PBE predicts that rutile MgF2 (P42/mnm) has an average volume per atom of 11.3 A^3/atom. Experimentally, MgF2 (P42/mnm) has a volume of 10.88 Å³/atom (diffraction).
PBE gives monoclinic LuTaO₄ (P2/c, #13) an average volume per atom of 12.6 A^3/atom. Experimentally, it has a volume of 11.92 Å³/atom (diffraction).
MACE-MPA-0+D3(BJ) (machine-learned potential) gives orthorhombic ZrTiO₄ (Pmc2₁, #26) an average volume per atom of 18.4 A^3/atom.
PET-OMAD-S (machine-learned potential) gives Hf2ZrC3 (P-3m1) an average volume per atom of 12.4 A^3/atom.
Stillinger-Weber (force field) predicts that zinc-blende CdTe has an average volume per atom of 34.0 A^3/atom. As measured, it has a volume of 34.01 Å³/atom (diffraction).
PBEsol gives Fe3Sn (P63/mmc) an average volume per atom of 13.2 A^3/atom. Measurements on it find a volume of 13.98 Å³/atom (diffraction).
PBEsol predicts that orthorhombic Ni₂GeSi (Pmc2₁, #26) has an average volume per atom of 12.5 A^3/atom.
PBE predicts that rhombohedral Au₆Cu (R3̄m, #166) has an average volume per atom of 17.2 A^3/atom.
PBEsol gives Ga2AlAsN2 (Pm) an average volume per atom of 15.1 A^3/atom.
MACE-MPA-0 (machine-learned potential) predicts that tetragonal GeSi₂C₂Sn (I4̄m2, #119) (remark: doubtful: it relaxed to a cell whose proportions differ from the given one's by over 8%) has an average volume per atom of 15.8 A^3/atom.
MACE-MPA-0 (machine-learned potential) predicts that tetragonal Pb₂ZrTiO₆ (I4mm, #107) has an average volume per atom of 14.2 A^3/atom.
PBEsol gives trigonal Li₂F (P3̄m1, #164) an average volume per atom of 12.0 A^3/atom.
PBE predicts that orthorhombic FeCoNi₂ (Pmm2, #25) has an average volume per atom of 11.1 A^3/atom.
PBEsol predicts that GeSb (Fm-3m) has an average volume per atom of 23.4 A^3/atom.
PBEsol gives rhombohedral Fe₂O₃ (R3̄c, #167) an average volume per atom of 8.4 A^3/atom. Experiment gives Fe2O3 (C2/c) a volume of 10.07 Å³/atom (293 K, diffraction).
MACE-MPA-0 (machine-learned potential) predicts that 4H-ZnS (P63mc) has an average volume per atom of 20.2 A^3/atom. As measured, it has a volume of 19.81 Å³/atom (4-layer polytype, diffraction).
AM05 predicts that Ta6AuSb (Pm-3) has an average volume per atom of 17.7 A^3/atom.
PBE gives rutile SnO2 (P42/mnm) an average volume per atom of 12.6 A^3/atom. Experimentally, SnO2 (P42/mnm) has a volume of 11.91 Å³/atom (diffraction).
PBE predicts that tetragonal Pt₅Au₃ (I4/mmm, #139) has an average volume per atom of 16.4 A^3/atom.
r2SCAN predicts that TlGaTeSe (Ima2) has an average volume per atom of 29.4 A^3/atom.
EAM (force field) predicts that tetragonal Ni₃Fe (I4/mmm, #139) has an average volume per atom of 11.1 A^3/atom. As measured, Ni3Fe (Pm-3m) has a volume of 11.14 Å³/atom (diffraction).
MACE-MPA-0 (machine-learned potential) predicts that monoclinic Al₅As₃Sb₂ (C2, #5) has an average volume per atom of 25.6 A^3/atom.
PBE predicts that rhombohedral Li₂IrReO₆ (R3̄, #148) has an average volume per atom of 10.2 A^3/atom.
AM05 gives orthorhombic HfZrAl₆ (Cmcm, #63) an average volume per atom of 16.9 A^3/atom.